Computed values

We ran DFT-LDA on the (11-20) face of rhombohedral ordered Ga₀.₅Al₀.₅Sb in R3m, No. 160 (8.6 Å film) and found that its surface energy is 0.67 J/m². When VPtNi in Imm2 is calculated with PET-OMat-S (machine-learned potential), the volume is 13.1 Å³ per atom. When a substitutional antimony impurity at the titanium site in trigonal SnTiSe₄ in P-3m1, No. 164 (1 in 4) is calculated with LAK, the density of states within about 0.4 eV of the Fermi level is 0.166 states/eV per atom. When rhombohedral ordered Ga₀.₅Al₁.₅O₃ in R3, No. 146 is calculated with DFT (PBE), the calculated widest gap near the Fermi level is 4.889 eV and the calculated gap between filled and empty levels is 4.889 eV. In the lab, Ga0.5Al1.5O3 (alloy, R-3c) shows a band gap of 7.88 eV (film, XPS energy-loss onset). When monoclinic TiZrFe₂Bi₂Pb₂O₁₂ in C2, No. 5 is calculated with r2SCAN meta-GGA (remark: not the ground state; doubtful: the cell and its end members may not have kept one structure), the energy of mixing from PbBiFeTiO6 and PbBiFeZrO6 in the Imm2 structure is -1.102 meV/atom. When the (10-11) face of rhombohedral ferric oxide (Fe₂O₃) in R-3c, No. 167 (7.8 Å film) is calculated with HSE06 hybrid DFT, the magnetic moment is 0.80 μB per atom. When the (100) face of orthorhombic ordered PtGe₀.₅Si₀.₅ in Pmn2₁, No. 31 (7.3 Å film) is calculated with DFT-LDA, the work function is 5.05 eV. We ran PET-OMat-S (machine-learned potential) on orthorhombic Ta₃CN₂ in Amm2, No. 38 and found that its formation energy is -0.91 eV per atom.